First-principles data

| Formula | Space group | System | Method | Remark | Result | experimental value |
|---|---|---|---|---|---|---|
| La3H3I2ClBr3 | Cm | - | rVV10 | - | formation energy -1.78 eV/atom | - |
| Ti3Co4Zn | R-3m | - | PBEsol+DMFT | - | calculated band gap 0.00 eV | - |
| InAl2NAs2 | P3m1 | - | PET-OMAD-S (machine-learned potential) | - | formation energy -0.31 eV/atom | - |
| ordered LaAlSe1.5S0.5 | Pm | - | PBEsol | - | average electron effective mass 0.36 m₀ | - |
| BaHfAs2O8 | C2/m | - | WC | doubtful: it includes the strain energy of another functional's geometry | formation energy -2.19 eV/atom | - |
| Cu3Ir4Sn2 | P-3m1 | keeping the Cu3Ir4Ge2 lattice | r2SCAN+SOC | - | density of states N(E) averaged over approximately EF ± 0.2 eV 0.496 states/eV per atom | - |
| gallium arsenide (GaAs) | P4_2/mnm | +2.4% equibiaxial strain in (001) | r²SCAN | without LO-TO splitting | highest Γ-point phonon frequency 272 cm^-1 | unstrained GaAs (F-43m): highest zone-centre phonon = 267.5 cm⁻¹ (zone-centre TO phonon) |
| HfVCS | P-6m2 | - | r²SCAN | - | volume per atom 13.1 A^3/atom | - |
| 1T-titanium disulfide | P-3m1 | uniaxial strain ∥ [11-20]: -1% | r2SCAN+D3(BJ) | - | volume per atom 18.9 A^3/atom | unstrained TiS2 (P-3m1): volume = 19.14 Å³/atom (diffraction) |
| Hf4N | Cmmm | keeping the Ti4N lattice | HSE06 | - | softest optical mode frequency at q = 0 (negative if unstable) -35.93 cm^-1 | - |
| Ti2CuAl3 | R-3m | +2.25% equibiaxial strain in (11-20) | MACE-MPA-0 (machine-learned potential) | - | softest optical mode frequency at q = 0 (negative if unstable) 83.25 cm^-1 | - |
| BaSbAsO6 | P312 | - | PBEsol | - | arithmetic mean of the Voigt and Reuss shear moduli 46.60 GPa; VRH Young's modulus 121.5 GPa; stiffness matrix element C11 222.0 GPa; stiffness matrix element C12 100.2 GPa; stiffness matrix element C13 52.91 GPa | - |
| ordered BaO4I1.5Br0.5 | C2 | - | r²SCAN | doubtful | average electron effective mass 1.43 m₀ | - |
| Hf2Nb3N4 | P-3m1 | - | r2SCAN+SOC | - | calculated band gap 0.00 eV | - |
| alpha-germanium telluride | - | applied [0001]–[1-100] shear of +0.75% | AM05 | without LO-TO splitting | highest Γ-point phonon frequency 123 cm^-1 | unstrained GeTe (rhombohedral, R3m): highest zone-centre phonon = 140 cm⁻¹ (A1 mode, Raman) |
| VCo2Al | Fm-3m | - | r2SCAN+rVV10 | - | density of states N(E) averaged over approximately EF ± 0.4 eV 0.363 states/eV per atom; spin polarisation near the Fermi level 89.43 %; largest single-site spin moment (m_max) 1.108 μ_B | ordered moment = 0.92 μB (for Co) |